First-principles data

Crystal	Space group	Case	Functional	Remark	Result	experimental value
1T-FeI2	-	+1% axial strain in the [11-20] direction	rev-vdW-DF2	-	mean density of states in a window of roughly ±0.4 eV centred on E_F 1.056 states/eV per atom; maximum local spin moment 3.341 μB; E(ε) − E(0) 0.528 meV per atom; applied uniaxial stress (σ > 0 for tension) 0.489 GPa	unstrained FeI2 (P-3m1): ordered moment 3.7 μB (for Fe)
SrLiSn	P63/mmc	+1.5% biaxial strain in the (0001) plane, other dimensions held	PBEsol+SOC	doubtful	mean density of states in a window of roughly ±0.4 eV centred on E_F 0.222 states/eV per atom	-
S4SeSn4Te3	Pm	-	optB88-vdW	-	mean density of states in a window of roughly ±0.4 eV centred on E_F 0.275 states/eV per atom	-
Mo2Nb2S7Se	P3m1	-	PBE+D3(BJ)	doubtful	mean density of states in a window of roughly ±0.4 eV centred on E_F 0.365 states/eV per atom	-
Fe3SSe2	Cmcm	on the lattice of Cu3SSe2	DFT (PBEsol)	-	mean density of states in a window of roughly ±0.4 eV centred on E_F 1.085 states/eV per atom; spin polarisation in the vicinity of the Fermi level -36.81 %; maximum local spin moment 2.750 μB	-
Se10Ta3V	Cm	-1% equibiaxial strain in (001)	DFT (PBE)	-	mean density of states in a window of roughly ±0.4 eV centred on E_F 0.557 states/eV per atom; E(ε) − E(0) 1.360 meV per atom; avg. in-plane stress (+ = tension) -0.687 GPa	-
Hf5N8Nb3	P2/m	-	DFT (PBE)	-	mean density of states in a window of roughly ±0.4 eV centred on E_F 0.319 states/eV per atom	-
Ir3NiSi8	Pmmm	-	DFT (PBE)	-	mean density of states in a window of roughly ±0.4 eV centred on E_F 0.285 states/eV per atom	-
NbO8Si2Zr	I-4m2	-3% equibiaxial strain in (110)	DFT (PBEsol)	doubtful	mean density of states in a window of roughly ±0.4 eV centred on E_F 0.222 states/eV per atom; E(ε) − E(0) 19.46 meV per atom	-
AsGaIn2Sb2	C2/m	C2 ordering, 50% unlike pairs	vdW-DF-cx	-	mean density of states in a window of roughly ±0.4 eV centred on E_F 0.526 states/eV per atom; energy difference ΔE with respect to the Imm2 ordered configuration -4.716 meV per atom	-
GaNi2	Cmmm	-	DFT (PBEsol)	doubtful	mean density of states in a window of roughly ±0.4 eV centred on E_F 0.889 states/eV per atom	-
Ta3Mo2CrN6	C2/m	-	DFT (r2SCAN)	-	mean density of states in a window of roughly ±0.4 eV centred on E_F 0.355 states/eV per atom	-
N6Nb5Zr	P-6m2	-	vdW-DF2	-	mean density of states in a window of roughly ±0.4 eV centred on E_F 0.288 states/eV per atom	-
NbPt6Si6	P6/mmm	P = 10 GPa	SCAN	-	mean density of states in a window of roughly ±0.4 eV centred on E_F 0.454 states/eV per atom	-
orthorhombic CuSe	-	-	PBE+D3(BJ)	-	mean density of states in a window of roughly ±0.4 eV centred on E_F 0.365 states/eV per atom; total energy with respect to the P63/mmc structure -13.19 meV per atom	-
SbGa5P3As3	P3m1	at 4.5 GPa	DFT (PBE)	-	mean density of states in a window of roughly ±0.4 eV centred on E_F 0.246 states/eV per atom	-
InMg10Tl	C2	-3.6% (001) biaxial strain, out-of-plane dimension fixed	DFT (PBEsol)	-	mean density of states in a window of roughly ±0.4 eV centred on E_F 0.368 states/eV per atom; E(ε) − E(0) 19.40 meV per atom; avg. in-plane stress (+ = tension) -4.160 GPa	-
AlGeHf3Zr3	R-3	lattice fixed to that of Hf3Zr3AlSn	DFT (LDA)	-	mean density of states in a window of roughly ±0.4 eV centred on E_F 1.170 states/eV per atom	-
TaWNbAsP2	Cm	-	SCAN	-	mean density of states in a window of roughly ±0.4 eV centred on E_F 0.297 states/eV per atom	-
Ga2Na2Se3Te	P3m1	lattice fixed to that of In2Ga2Se3Te	DFT (LDA)	-	mean density of states in a window of roughly ±0.4 eV centred on E_F 0.632 states/eV per atom	-
C3MoN3Ta5	P3m1	-	DFT (LDA)	-	mean density of states in a window of roughly ±0.4 eV centred on E_F 0.346 states/eV per atom	-
Ga4K4SSe7	P3m1	P = 2 GPa	rev-vdW-DF2	-	mean density of states in a window of roughly ±0.4 eV centred on E_F 0.834 states/eV per atom	-
Sb	P4/mmm	-	DFT (r2SCAN)	-	mean density of states in a window of roughly ±0.4 eV centred on E_F 0.494 states/eV per atom; total energy with respect to the I41/amd structure -108.9 meV per atom	-
Mo5N6Zr	C2/m	lattice fixed to that of ZrTi5N6	AM05	-	mean density of states in a window of roughly ±0.4 eV centred on E_F 0.516 states/eV per atom	-